DFT results

- In6TeO12 (R-3), N(O), frac. coords [0.03, 0.18, 0.88], Wyckoff symbol 18f: HSE06 ε(0/+1) − E_v 1.09 eV, donor ionization energy (0/+1) 1.78 eV, acceptor ionization energy (-1/0) 2.04 eV, E_c − ε(-1/0) 0.83 eV
- Ca3B2N4 (Pnnm), H(i), in the growth limit that most favours this defect: r2SCAN with HSE06 band edges formation energy with the Fermi level at midgap 0.81 eV
- AgScP2S6 (P-31c), Sc vacancy, in the growth that favours it most: r2SCAN+rVV10 with HSE06 band edges (remark: further charges may be stable) formation energy E_f of the defect with charge +1 for a Fermi level at the top of the valence band 2.94 eV, formation energy E_f of the defect with charge -1 for a Fermi level at the top of the valence band 2.61 eV, formation energy E_f of the defect with charge -2 for a Fermi level at the top of the valence band 4.10 eV, formation energy E_f of the defect with charge -3 for a Fermi level at the top of the valence band 6.19 eV
- monoclinic HfO2 (P21/c), (N(i) + Si(Hf)) complex: r²SCAN (remark: N_i can rearrange into a lower defect) complex binding energy (Si(Hf)^{×} + N(i)^{•••} ⇌ (Si(Hf)–N(i))^{•••}, energy released on pairing) 2.31 eV, complex binding energy (Si(Hf)^{×} + N(i)^{••} ⇌ (Si(Hf)–N(i))^{••}, energy released on pairing) 1.83 eV, complex binding energy (Si(Hf)^{×} + N(i)^{•} ⇌ (Si(Hf)–N(i))^{•}, energy released on pairing) 1.52 eV, complex binding energy (Si(Hf)^{×} + N(i)′ ⇌ (Si(Hf)–N(i))′, energy released on pairing) 1.38 eV
- MoSi2-type PdTi2(001) surface (I4/mmm), top layer Pd, then Ti and, on the other side, top layer Ti, then Ti: r²SCAN mean surface energy γ 1.97 J/m2, mean direction-averaged surface stress (tensile positive) 2.3 N/m
- scheelite WSrO4 (I41/a): r²SCAN energy above the ground-state hull 0.0 meV atom⁻¹, cohesive energy 6.41 eV per atom, ρ_calc 6.33 g/cm^3, DFT+SOC formation energy -2.881 eV per atom [measured: density = 6.35 g/cm³ (scheelite, calculated from X-ray cell), formation enthalpy = -1639 kJ/mol (298 K, Barin's thermochemical tables)]
- Ga2Ca5As6 (Pbam), Ge(As), Wyckoff site 4h, x = 0.02, y = 0.41, z = 0.5: r2SCAN with HSE06 band edges (remark: further charges may be stable) unpaired-spin count for q = 0 1, unpaired-spin count for q = -1 0.00
- GaAg3La2(010) surface (Pmm2), top layer half a layer of LaAg2, then LaAgGa: r²SCAN surface energy γ 1.18 J/m2
- AlGaAg2Te4 (I-4), N(Te): DD-RSH-CAM acceptor ionization energy (-1/0) 0.05 eV, E_c − ε(-1/0) 1.92 eV
- θ-Al2O3 (C2/m), (Hf(Al) + Hf(Al)) complex: HSE06 (remark: the host may rearrange around Hf_Al–Hf_Al(-2); shallow levels aren't counted) q_min (most negative stable charge) -2 e
- perovskite KMgF3 (Pm-3m), K on Mg's site: r2SCAN with HSE06 band edges (remark: further charges may be stable) unpaired-spin count for q = 0 1, unpaired-spin count for q = -1 0.00
- Co2VSi (Fm-3m), (100) surface, ending in 2 Co over VSi and, on the other side, ending in VSi over 2 Co: r²SCAN mean surface energy γ 2.67 J/m2, mean direction-averaged surface stress (tensile positive) 4.2 N/m